| Compound | Symmetry | System | measured | Method | Remark | Result |
|---|---|---|---|---|---|---|
| fluorite calcium fluoride | - | - | a = 5.46 Å (cubic), density 3.181 g/cm³ (fcc) | GGA-PBE | - | unit-cell parameter a 5.516 Å; theoretical density 3.090 g/cm^3; average nearest-neighbor distance ⟨dNN⟩ 2.388 Å; shortest center-to-vertex distance in the Ca coordination polyhedron 2.388 Å; maximum first-shell bond length around calcium 2.388 Å |
| TiW2NbSi4 | Pmm2 | - | - | r²SCAN | - | DOS near EF (about ±0.2 eV) 0.451 states/eV per atom |
| Ba2SrTi3O9 | P3m1 | +1.5% biaxial strain parallel to (001) | - | MACE-MPA-0 (machine-learned potential) | doubtful: the cells may differ in a second way, such as a distortion that only some of them made, so their differences needn't come from the stated change | cell volume per atom 13.4 Å³/atom |
| ScTaNb2Mn2 | Imm2 | under 15 GPa | - | PET-OMAD-S (machine-learned potential) | - | cell volume per atom 14.6 Å³/atom |
| Y2NP | R-3m | - | - | DFT-LDA | - | DOS near EF (about ±0.2 eV) 0.137 states/eV per atom |
| Al2ScInN4 | R3m | - | - | GGA-PBE | - | cell volume per atom 10.4 Å³/atom |
| ordered Ni2Ge0.5Si0.5 | P-6m2 | - | - | GGA-PBE | doubtful: it includes the strain energy of another functional's geometry | formation energy -0.35 eV/atom |
| InGaSeTe | Cm | - | - | TPSS | - | DOS near EF (about ±0.4 eV) 0.402 states/eV per atom |
| Rb2CrTlF6 | Fm-3m | - | - | GGA-PBEsol | - | theoretical density 4.967 g/cm^3; average nearest-neighbor distance ⟨dNN⟩ 2.235 Å; unit-cell parameter a 8.979 Å; ⟨d⟩ from the Cr site to its 6 NNs 1.913 Å |
| ordered W0.75Mo0.25O3 | P4 | -2% biaxial strain parallel to (100) | - | PET-OMat-S (machine-learned potential) | - | strain energy 8.807 meV atom⁻¹; mean in-plane stress σ∥ (positive = tensile) -5.353 GPa |
| barium zinc fluoride | R-3m | - | BaZnF4 (Cmc21): volume 14.79 Å³/atom (50 K, diffraction) | PET-OMat-S (machine-learned potential) | - | cell volume per atom 15.7 Å³/atom |
| Zr5C2N3 | C2/m | +0.75% uniaxial strain along [100] | - | r²SCAN+rVV10 | - | theoretical Eg 0.00 eV |